Compound, Space group, System, Theory, Remark, Highest-frequency Γ mode without LO–TO splitting [1/cm], expt.
ScHfAu4, P4/mmm, -, DFT-HSE06, without LO-TO splitting, 237, -
K2NiF4-type Ca₂O₄Si, -, -, r2SCAN+D4, without LO-TO splitting, 752, -
SrZnAl2O5, C2, -, DFT-PBEsol, without LO-TO splitting, 865, -
hexagonal MoSe₈W₃, P6̄m2, under biaxial strain of +2.4% in the (0001) plane, r2SCAN+rVV10, without LO-TO splitting, 347, -
tetragonal AgCuHgPbSe₄, I4̄, -, DFT-r2SCAN, without LO-TO splitting, 190, -
B2AsSb, R3m, -, DFT-r2SCAN, without LO-TO splitting, 676, -
Zn3Ag, Cmmm, -, DFT-PBEsol, without LO-TO splitting, 202, -
MnRh, Pm-3m, -, HSEsol, without LO-TO splitting, 237, -
trigonal C₄NbSi₂Ta, P3m1, uniaxial [112̄0] strain of -2.4%, DFT-r2SCAN, without LO-TO splitting, 737, -
tetradymite-type Bi₂Se₂Te, -, -, DFT (LDA), without LO-TO splitting, 168, "highest zone-centre phonon 159 cm⁻¹ (rhombohedral tetradymite-type, 300 K, polarised micro-Raman)"
tetragonal PdRh₂Zn₃, P4/mmm, P = 12 GPa, PET-OMAD-S (machine-learned potential), without LO-TO splitting, 257, -
BaMgSnSe4, P4/nbm, -, DFT-r2SCAN, without LO-TO splitting, 319, -
tetragonal Ni₃V₂, I4/mmm, lattice fixed to that of V₂Pd₃, DFT-PBEsol, without LO-TO splitting, 187, -
Ti3Mo2Rh, P4/mmm, -, PET-OMat-S (machine-learned potential), without LO-TO splitting, 280, -
tetragonal AgCuPt, I4mm, -, PET-OMAD-S (machine-learned potential), without LO-TO splitting, 216, -
Au2CdI4, I-42m, on the lattice of Ag2CdI4, DFT-HSE06, without LO-TO splitting, 134, -
RaIn2Br6, R3, -, HSE06+D3(BJ), without LO-TO splitting, 230, -
Na2HfTeO6, R-3, -, DFT-PBEsol, without LO-TO splitting, 838, -
rhombohedral As₃GaIn₃N, R3m, -, DFT-PBEsol, without LO-TO splitting, 499, -
cubic GaPd, P2₁3, -, DFT-PBEsol, without LO-TO splitting, 239, -
MnAl, P4/mmm, at 5 GPa, DFT-r2SCAN, doubtful; without LO-TO splitting, 333, -
RhPt5, C2/m, +1.2% uniaxial strain along [100], DFT-PBEsol, without LO-TO splitting, 211, -
trigonal Nb₃P₄V, P3m1, -, PET-OMat-S (machine-learned potential), doubtful: it relaxed to a cell whose proportions differ from the given one's by over 8%; without LO-TO splitting, 374, -
monoclinic Br₃Hg₃N, Pm, lattice fixed to that of Hg₃NI₃, PET-OMat-S (machine-learned potential), without LO-TO splitting, 526, -